First-principles data

FeNiO3 (R32); r²SCAN+rVV10; ρ 5.77 g cm⁻³; signed distance to the hull of all other phases (positive above) 57 meV atom⁻¹; E_coh per atom 5.05 eV/atom; electronic density of states at the Fermi level N(E_F) 0.52 per eV per atom
TcMnO4 (P2/c); DFT-r2SCAN; theoretical band gap E_g 0.70 eV
mixed-valence perovskite AuCsBr3; r²SCAN+rVV10; ρ 5.69 g cm⁻³; signed distance to the hull of all other phases (positive above) -48 meV atom⁻¹; E_coh per atom 2.83 eV/atom
Sn2Cs7Cl11 (Pmm2); r²SCAN+rVV10; ρ 4.00 g cm⁻³; signed distance to the hull of all other phases (positive above) 45 meV atom⁻¹; E_coh per atom 3.33 eV/atom
GeNb2Te4 (P21/c); r²SCAN+rVV10; formation energy from the elements -0.55 eV/atom
GaZn2CuSe4 (I-4); r²SCANh; theoretical band gap E_g 1.61 eV
SiOSeCl6 (P-1); r²SCAN+D4; average volume per atom 27.5 A^3/atom
OsO4 (osmium tetroxide) (C2/c); DFT-r2SCAN; average volume per atom 16.1 A^3/atom; vs experiment: OsO4 (C2): volume 16.43 Å³/atom (diffraction)
Eu2SiO4 (europium orthosilicate) (C2/m); DFT-PBE; maximum magnetic moment on an individual atom 6.66 Bohr magnetons; saturation magnetization 1.64 T; FM stabilisation energy against the most favourable competing order 4 meV per magnetic atom; vs experiment: Eu2SiO4 (P21/c): ordered moment 6.45 μB (for Eu, saturation magnetization per Eu ion); Eu2SiO4 (orthorhombic, Pnma): saturation moment per atom 1.71 μB (powder, 0 K)
Mn2Ba2Sb2O (P63/mmc); DFT-r2SCAN; average volume per atom 27.6 A^3/atom; vs experiment: volume 27.50 Å³/atom (diffraction)
Ga3Al5O12 (R3); DFT-r2SCAN; formation energy from the elements -2.84 eV/atom
RhFeSr2O6 (P4/mmm), transition: Curie; r²SCAN linear response; Weiss temperature from linear-response exchange parameters 891 K; spin-wave bandwidth (linear response) 151 meV
BaPbTeO6 (P312); AFQMC on cohesion (with the RPA's size correction); auxiliary-field QMC cohesive energy E_coh 4.37 eV/atom; fraction of the cohesive energy due to electron correlation 54 %
CdCsBrCl2 (P4/mmm); DD-RSH-CAM with spin-orbit coupling; theoretical DD-RSH-CAM direct–fundamental gap difference E_g,dir − E_g 0.44 eV
InIr2Lu (Fm-3m); DFT-r2SCAN; magnetization M 0.00 μB per atom
HfO2HCl (P21/m); DFT-HSE06; theoretical direct band gap 5.78 eV; ρ 6.21 g cm⁻³
ZnLi4N2 (Immm), non-spin-polarized; DFT-r2SCAN; ρ 2.21 g cm⁻³; E_coh per atom 2.92 eV/atom
Co4NiPd (Amm2); DFT-r2SCAN; average volume per atom 11.5 A^3/atom
Hf2NaKO5 (Cmcm); r²SCANh; theoretical band gap E_g 5.90 eV
MoCs2Cl4 (P4/mmm); DFT-HSE06; theoretical band gap E_g 3.12 eV
HfIrGe (P-62m); DFT-r2SCAN; ρ 14.99 g cm⁻³; signed distance to the hull of all other phases (positive above) 9 meV atom⁻¹; E_coh per atom 6.67 eV/atom; electronic density of states at the Fermi level N(E_F) 0.52 per eV per atom
CeGdNiCu (Amm2); DFT-r2SCAN; formation energy from the elements -0.21 eV/atom
AlScSi2 (P-3m1); DFT-r2SCAN; formation energy from the elements -0.36 eV/atom
KAu (potassium auride) (Fm-3m); r²SCAN+rVV10; average volume per atom 35.3 A^3/atom